1. Na2ScTiO4 [P2/m]: PBEsol+U+SOC net magnetic moment μ 0.12 μ_B/atom
2. MgMnSe2 [P-4m2], +1% biaxial strain in the (001) plane: HSE06 net magnetic moment μ 1.25 μ_B/atom
3. Co2Ga3Mn [P4/mmm], on the lattice of MnCo2Al3: HSE06 net magnetic moment μ 0.98 μ_B/atom
4. CrMn2Pt [Fm-3m], on the lattice of CrMn2Co: MS-PBEl (remark: doubtful) net magnetic moment μ 1.46 μ_B/atom
5. B2Ir3Pu [P6/mmm], +0.8% biaxial strain in the (0001) plane: PBEsol net magnetic moment μ 0.86 μ_B/atom
6. S5Se2TeTi4 [P3m1], on the lattice of Mo4S5Se2Te: TASK net magnetic moment μ 0.08 μ_B/atom
7. Ba2FeO6Ru [Fm-3m], +0.75% uniaxial strain along [111]: PBEsol net magnetic moment μ 0.67 μ_B/atom
8. In3Pd2PtTi3 [P-62m], +1.2% uniaxial strain along [0001]: HISS net magnetic moment μ 0.40 μ_B/atom
9. V2Zr2Se7Te [Pm], on the lattice of Hf2Zr2Se7Te: r²SCAN+D3(BJ) net magnetic moment μ 0.19 μ_B/atom
10. IrCo [I41/amd]: LDA net magnetic moment μ 0.29 μ_B/atom
11. Mn3Pd7 [C2/m], spins ferromagnetic: vdW-DF-cx net magnetic moment μ 1.34 μ_B/atom
12. hexagonal Mn3Sn, at 2 GPa: PBEsol net magnetic moment μ 1.23 μ_B/atom
13. TiMnO3 [R3c], at 2.5 GPa: r2SCAN net magnetic moment μ 0.00 μ_B/atom
14. copper manganese tin sulfide [Aem2], on the lattice of Cu2HgSnS4: r2SCAN net magnetic moment μ 0.60 μ_B/atom [measured: unstrained Cu2MnSnS4 (I-42m): saturation moment per atom 0.5875 μB (in a saturating field, 1.4 K, vibrating-sample magnetometry)]
15. FeGaO4 [I41md], +1.6% biaxial strain in the (001) plane: HSE12s net magnetic moment μ 0.00 μ_B/atom
16. Mn5S6 [P-31c]: OFR2 (remark: not the ground state) net magnetic moment μ 1.19 μ_B/atom
17. AlCo3Ru3 [R3m], -3.6% uniaxial strain along [0001]: PBEsol (remark: not the ground state) net magnetic moment μ 0.55 μ_B/atom
18. CoNiAgCu [Pmm2]: PBEsol net magnetic moment μ 0.50 μ_B/atom
19. Co4PSi3Y2 [P4mm], +2% uniaxial strain along [110], other dimensions held: PBEsol net magnetic moment μ 0.08 μ_B/atom
20. CrPt5 [Pm], -1.2% uniaxial strain along [010]: HSE03 net magnetic moment μ 0.00 μ_B/atom
21. Pd3PtNi6 [Cm], Cm order with 41% unlike pairs: HSE06 net magnetic moment μ 0.75 μ_B/atom
22. FeGe2 [I4/mcm]: BEEF-vdW net magnetic moment μ 0.42 μ_B/atom
23. NpAsS [P4/nmm]: r²SCAN+SOC net magnetic moment μ 1.19 μ_B/atom
24. MnNa2S4Sn [I-4]: HSE06 net magnetic moment μ 0.00 μ_B/atom
25. Hf2O5Ti [Cmc21], at 4 GPa: r2SCAN net magnetic moment μ 0.25 μ_B/atom
26. Fe4Rh5Zn [P4/mmm]: LAK net magnetic moment μ 1.81 μ_B/atom
27. AsBaMn [P4/nmm]: TASK net magnetic moment μ 1.25 μ_B/atom
28. SmNiRuGe2 [I-4m2], at 4.5 GPa: PBEsol net magnetic moment μ 1.16 μ_B/atom
29. Ruddlesden–Popper bilayer strontium ruthenate [I4/mmm], +3.6% shear strain between [110] and [001]: HSE06 net magnetic moment μ 0.33 μ_B/atom
30. Rb2MoWCl12 [R-3m]: MGGAC net magnetic moment μ 0.12 μ_B/atom
31. VWSe2Te2 [P-6m2]: rev-vdW-DF2 net magnetic moment μ 0.15 μ_B/atom
32. CuGe2MnSr [I-4m2], +1% uniaxial strain along [001]: PBEsol net magnetic moment μ 0.66 μ_B/atom